DFT results

We ran r²SCAN on rhombohedral HoOF (#166) and found that its volume is 12.8 Å³ per atom. We ran r²SCAN on tetragonal CuIn$_{3}$P$_{2}$Se$_{2}$ (#115) and found that its density is 5.18 g/cm³, its energy above competing phases is 5 meV/atom and its cohesive energy is 3.33 eV/atom. We ran r²SCAN on monoclinic Pb$_{2}$MoO$_{5}$ (#12) and found that its volume is 17.5 Å³ per atom. Experimentally, Pb2MoO5 (C2/m) has a volume of 17.19 Å³/atom (293 K, diffraction). We ran Boltzmann equation in the hybrid HSE06, with Y's mass set to 30 on pyrochlore Y2Ge2O7 (Fd-3m) (temperature: 300, mass of: Y, mass: 30.0) and found that its share of the lattice thermal conductivity that is tunnelling between modes at 300 K by the Boltzmann equation in HSE06, with one element's mass changed is 9.61 %, its share of the heat-carrying phonons' scattering that is by four-phonon collisions at 300 K by the Boltzmann equation in HSE06, with one element's mass changed is 5.2 %, its free path beyond which half of the heat is carried at 300 K by the Boltzmann equation in HSE06, with one element's mass changed is 36.1 nm, its lattice thermal conductivity along a at 300 K by the Boltzmann equation in HSE06, with one element's mass changed is 7.72 W/(m K), its lattice thermal conductivity along b at 300 K by the Boltzmann equation in HSE06, with one element's mass changed is 7.72 W/(m K) and its lattice thermal conductivity along c at 300 K by the Boltzmann equation in HSE06, with one element's mass changed is 7.72 W/(m K).